Mg14CdSb [P-6m2, No. 187] by DFT (r2SCAN) (remark: doubtful: the k-mesh, or the interpolation on it, may be too coarse) -> a 6.338 Å, unit-cell parameter c 10.21 Å
ZrMoN2 [P-6m2], +0.5% uniaxial strain along [1-100] by DFT (PBE) -> a 3.015 Å, unit-cell parameter c 5.638 Å, calculated density 8.076 g/cc, ⟨d_NN⟩ 2.199 Å, minimum first-shell coordination distance d_min of N 2.160 Å, maximum first-shell N–neighbour separation r_max 2.570 Å
ordered Sn0.25Si0.25Ge0.5 [Cm, No. 8], uniaxial strain ∥ [100]: +1% by DFT (LDA) -> a 21.36 Å, lattice parameter b 4.078 Å, unit-cell parameter c 7.065 Å, calculated density 5.022 g/cc, ⟨d_NN⟩ 2.448 Å, minimum first-shell coordination distance d_min of Sn 2.569 Å
TiMo3N2 [Imm2] by DFT (r2SCAN) -> a 4.239 Å, lattice parameter b 4.261 Å, unit-cell parameter c 7.924 Å, calculated density 8.441 g/cc, ⟨d_NN⟩ 2.092 Å
Hf2VCN2 [Imm2], -3% biaxial strain in the (010) plane by DFT (r2SCAN) (remark: not the ground state; doubtful) -> a 3.045 Å, lattice parameter b 4.524 Å, unit-cell parameter c 9.115 Å, calculated density 11.85 g/cc, ⟨d_NN⟩ 2.118 Å, minimum first-shell coordination distance d_min of Hf 2.136 Å
WNi [P4/mmm, No. 123], (001) plane strained biaxially by +0.8% by DFT (r2SCAN) -> a 2.675 Å, unit-cell parameter c 3.696 Å, calculated density 15.23 g/cc, ⟨d_NN⟩ 2.645 Å, minimum first-shell coordination distance d_min of Ni 2.645 Å, maximum first-shell Ni–neighbour separation r_max 2.675 Å
ordered Ta0.25Nb0.75P [P1, No. 1], Cm ordered phase by DFT (r2SCAN) -> a 4.714 Å, lattice parameter b 4.714 Å, unit-cell parameter c 6.184 Å, calculated density 7.626 g/cc, ⟨d_NN⟩ 2.534 Å
Au2O3 [Fdd2], at 2 GPa by DFT (PBEsol) -> a 10.46 Å, lattice parameter b 12.79 Å, unit-cell parameter c 3.836 Å, calculated density 11.43 g/cc, ⟨d_NN⟩ 1.976 Å, minimum first-shell coordination distance d_min of O 1.957 Å [observed: Au2O3 (Fdd2): a = 10.52, b = 12.827, c = 3.838 Å (diffraction, on the paper's own axes); Au2O3 (Fdd2) at ambient pressure: density 10.61 g/cm³]
ZnHgSSe [R3m] by DFT (PBEsol) -> a 4.069 Å, unit-cell parameter c 19.96 Å, calculated density 6.560 g/cc, ⟨d_NN⟩ 2.404 Å, minimum first-shell coordination distance d_min of Hg 2.536 Å, maximum first-shell Hg–neighbour separation r_max 2.632 Å
CdGa2SnO6 [P-3m1, No. 164], (0001) plane strained biaxially by +2% by PBE+D3(BJ) -> a 3.318 Å, unit-cell parameter c 12.88 Å, calculated density 6.309 g/cc, ⟨d_NN⟩ 1.985 Å, minimum first-shell coordination distance d_min of Cd 2.295 Å, maximum first-shell Cd–neighbour separation r_max 2.295 Å
LaInO3 [R-3c, No. 167], uniaxial strain ∥ [0001]: -2% by DFT (PBEsol) -> a 5.909 Å, unit-cell parameter c 13.66 Å, calculated density 7.277 g/cc, ⟨d_NN⟩ 2.181 Å, minimum first-shell coordination distance d_min of O 2.146 Å, maximum first-shell O–neighbour separation r_max 2.323 Å
HfZr2VS8 [P3m1] by rev-vdW-DF2 -> a 3.561 Å, unit-cell parameter c 22.92 Å, calculated density 4.410 g/cc, ⟨d_NN⟩ 2.515 Å
Hf4ZrCN4 [R3m], -1.2% uniaxial strain along [1-100] by DFT (PBE) -> a 3.209 Å, unit-cell parameter c 39.68 Å, calculated density 12.20 g/cc, ⟨d_NN⟩ 2.255 Å, minimum first-shell coordination distance d_min of Zr 2.293 Å, maximum first-shell Zr–neighbour separation r_max 2.358 Å
MnGa4 [Im-3m, No. 229], uniaxial strain ∥ [111]: +3% by DFT (PBE) -> a 5.649 Å, calculated density 6.154 g/cc, ⟨d_NN⟩ 2.442 Å, minimum first-shell coordination distance d_min of Mn 2.426 Å, maximum first-shell Mn–neighbour separation r_max 2.505 Å, mean strain normal to the load axis -0.624 % [observed: unstrained MnGa4 (cubic PtHg4 type, Im-3m): a = 5.596 Å (300 K, powder X-ray diffraction)]
Na4SrTe2F2 [P4/mmm] by PBE+D3(BJ) -> a 4.560 Å, unit-cell parameter c 12.86 Å, calculated density 2.935 g/cc, ⟨d_NN⟩ 2.618 Å
monoclinic RbTaO3 by DFT (PBEsol) -> a 9.609 Å, lattice parameter b 8.515 Å, unit-cell parameter c 8.121 Å, calculated density 6.311 g/cc, ⟨d_NN⟩ 2.086 Å, β angle of the conventional unit cell 95.09 ° [observed: a = 9.589, b = 8.505, c = 8.135 Å (X-ray diffraction, on the paper's own axes)]
MoVN2 [P4/mmm, No. 123] by DFT (PBEsol) -> a 2.969 Å, unit-cell parameter c 4.196 Å, calculated density 7.851 g/cc, ⟨d_NN⟩ 2.098 Å
SnPt2Se6 [P-3m1, No. 164], uniaxial strain ∥ [1-100]: -0.8% by PBE+D3(BJ) -> a 3.777 Å, unit-cell parameter c 15.66 Å, calculated density 8.391 g/cc, ⟨d_NN⟩ 2.588 Å, minimum first-shell coordination distance d_min of Pt 2.520 Å, maximum first-shell Pt–neighbour separation r_max 2.535 Å
InGa3N2As2 [Pm, No. 6], (001) plane strained biaxially by +1.5% by DFT (PBEsol) -> a 6.161 Å, lattice parameter b 3.633 Å, unit-cell parameter c 6.327 Å, calculated density 5.885 g/cc, ⟨d_NN⟩ 2.140 Å, minimum first-shell coordination distance d_min of Ga 1.986 Å
SnGe6Pb [P3m1, No. 156], (0001) plane strained biaxially by +2.25% by DFT (LDA) -> a 4.236 Å, unit-cell parameter c 13.56 Å, calculated density 6.000 g/cc, ⟨d_NN⟩ 2.527 Å, minimum first-shell coordination distance d_min of Sn 2.606 Å, maximum first-shell Sn–neighbour separation r_max 2.648 Å
ordered Ge0.5Si2.5N4 [R-3m, No. 166], (0001) plane strained biaxially by -0.75% by DFT (PBEsol) -> a 5.487 Å, unit-cell parameter c 13.63 Å, calculated density 4.557 g/cc, ⟨d_NN⟩ 1.809 Å, minimum first-shell coordination distance d_min of Si 1.767 Å, maximum first-shell Si–neighbour separation r_max 1.901 Å
ZrTaSiGe [Pmmm], at 12 GPa by DFT (PBE) -> a 3.715 Å, lattice parameter b 4.691 Å, unit-cell parameter c 7.481 Å, calculated density 9.500 g/cc, ⟨d_NN⟩ 2.628 Å
ScInAl2O6 [P-3m1, No. 164], under 3 GPa by DFT (PBEsol) -> a 3.225 Å, unit-cell parameter c 11.64 Å, calculated density 4.906 g/cc, ⟨d_NN⟩ 1.915 Å, minimum first-shell coordination distance d_min of In 2.161 Å, maximum first-shell In–neighbour separation r_max 2.161 Å
AgCuBr2 [P3m1], +1% biaxial strain in the (0001) plane by DFT (PBE) -> a 4.215 Å, unit-cell parameter c 7.086 Å, calculated density 5.044 g/cc, ⟨d_NN⟩ 2.542 Å, minimum first-shell coordination distance d_min of Cu 2.472 Å, maximum first-shell Cu–neighbour separation r_max 2.535 Å